Calculated properties

With PBE0@PBE, we obtain for HfZrO4 (Pmmn, No. 59) a calculated energy band gap of 6.95 eV.
Calculations on Rb3HgCr2Ge2 (Pmmn, No. 59) with PBE yield a total magnetic moment per atom of 1.09 Bohr magnetons per atom.
With PET-OMat-S (machine-learned potential), we obtain for In2GaP3 (P3m1) (remark: without LO-TO splitting) a top zone-centre optical mode of 345 1/cm.
With PBE, we obtain for SnGeSi8 (R3m, No. 160) an average volume per atom of 22.1 Å³ per atom.
With LDA, we obtain for SrScSn2Si2 (Amm2, No. 38) ((001)-plane biaxial strain: -1.5%) a DOS within ~0.2 eV of EF of 0.457 states/eV per atom and a mean biaxial stress (tension positive) of -1.620 GPa.
Calculations on Sn4S3Se4Te (P3m1, No. 156) (at the lattice parameters of W4S3Se4Te) with rev-vdW-DF2 yield a DOS within ~0.4 eV of EF of 0.551 states/eV per atom.
With PBEsol, we obtain for chalcopyrite MgSiSb2 a mass density of 4.094 g cm⁻³, a mean nearest-neighbour distance of 2.642 Å, a lattice parameter a of 6.389 Å, a lattice parameter c of 11.76 Å and a mean Sb-site bond distance (CN = 4) of 2.700 Å.
Calculations on HfCu (Pm-3m, No. 221) with AM05 yield an average volume per atom of 16.2 Å³ per atom.
Calculations on LiMnOF3 (P21, No. 4) with PBE+U yield an average volume per atom of 11.4 Å³ per atom.
Calculations on CuPt-ordered GaAlAs2 (R3m) (-0.75% uniaxial strain along [0001]) with PBE yield a strain-induced change in total energy of 0.509 meV/atom and a uniaxial normal stress (compression negative) of -0.914 GPa.
Calculations on RbPbI2Br (P4/mmm) (at 1 GPa) with PBE yield a ΔV/V of -5.348 %.
With SevenNet-l3i5 (machine-learned potential), we obtain for YPtGa3 (I-4m2, No. 119) an E_f of -0.69 eV/atom.
With r2SCAN, we obtain for Cs2IBr (Fm-3m, No. 225) an E_f of -2.01 eV/atom.
With PBE+D3(BJ), we obtain for MgCd2ZnSe4 (P1, No. 1) an E_f of -0.72 eV/atom.
With PBEsol, we obtain for B1 SrO (remark: without LO-TO splitting) a top zone-centre optical mode of 209 1/cm. In the lab, it shows a highest zone-centre phonon of 227 cm⁻¹ (infrared dielectric response).
Calculations on Mn2P2S3Se3 (R3, No. 146) ((0001)-plane biaxial strain: +3%) with r2SCAN0 yield a calculated energy band gap of 3.33 eV.
Calculations on HfTi2V2N5 (R-3m, No. 166) (ε = +1.6% along [0001], all other strain components zero) with PET-OMat-S (machine-learned potential) yield a strain-induced change in total energy of 3.172 meV/atom and a uniaxial normal stress (compression negative) of 6.452 GPa.
With HSE06+D3(BJ)-ATM, we obtain for RbBiO2 (R-3m) a calculated energy band gap of 1.71 eV.
Calculations on W4SeTe7 (P3m1) (-1% uniaxial strain along [1-100]) with revTPSS (remark: doubtful) yield an orientationally averaged effective hole mass (harmonic average) of 1.462 m0.
Calculations on TiGeSiO6 (P2, No. 3) (under uniaxial strain of -2.4% in the [001] direction) with PBEsol yield a conduction-band effective mass of 3.00 m0.
Calculations on MgSnO2 (I4mm, No. 107) with PBE+D3(BJ) yield a shear modulus (VRH average) of 21.91 GPa, a polycrystalline Young's modulus (Hill) of 59.34 GPa, a C11 of 109.1 GPa, a C12 of 103.1 GPa and a C13 of 32.17 GPa.
Calculations on In2TeP (R-3m, No. 166) with r2SCAN yield an average volume per atom of 24.9 Å³ per atom.
With SevenNet-l3i5 (machine-learned potential), we obtain for SrCaRu2O6 (Imm2, No. 44) (under uniaxial strain of +1% in the [100] direction) a strain-induced change in total energy of 0.564 meV/atom and a uniaxial normal stress (compression negative) of 1.474 GPa.
With PET-MAD-S 1.6 (machine-learned potential), we obtain for bcc Al a ΔE vs. HCP of 64.24 meV/atom.
With TPSS, we obtain for CaPbTe2 (P4/mmm, No. 123) ((001)-plane biaxial strain: +1.6%) an average volume per atom of 35.0 Å³ per atom.
With PBEsol, we obtain for CoCuAl (I4mm, No. 107) a lowest Γ-point phonon frequency excluding acoustic modes (imaginary reported as negative) of 210.1 1/cm.
Calculations on Rb2NiF6 (Fm-3m, No. 225) with PBE yield a lowest Γ-point phonon frequency excluding acoustic modes (imaginary reported as negative) of 69.33 1/cm, an orientationally averaged electronic relative permittivity εr,∞ of 2.259, a zero-frequency electronic refractive index (directional average) of 1.503 and a linear birefringence (e-ray index minus o-ray index) of 0.000.
Calculations on W6AlSi (Pm-3, No. 200) with SevenNet-l3i5 (machine-learned potential) yield a vL (polycrystal) of 4.779 km s⁻¹, a transverse acoustic velocity vT in polycrystalline form of 2.261 km s⁻¹ and a Debye temperature from elastic wave velocities of 302.5 K.
With PBEsol, we obtain for Cd2MnSeTe2 (Imm2, No. 44) ((001)-plane biaxial strain: -1%) a maximum local spin moment of 4.240 μ_B, a strain-induced change in total energy of 0.817 meV/atom and a mean biaxial stress (tension positive) of -0.424 GPa.
With PW91, we obtain for Zr4CN3 (R-3m, No. 166) ((0001)-plane biaxial strain: -1.2%) a DOS within ~0.2 eV of EF of 0.282 states/eV per atom.
With PBE0@PBE, we obtain for xenotime-type LuPO4 (at a pressure of 5 GPa) a calculated energy band gap of 9.04 eV. As measured, LuPO4 (I41/amd) at ambient pressure has a band gap of 8.3 eV.
With PET-OMat-S (machine-learned potential), we obtain for Zn3As2 (P42/nmc) (on the lattice of Zn3P2) a lowest Γ-point phonon frequency excluding acoustic modes (imaginary reported as negative) of -34.32 1/cm.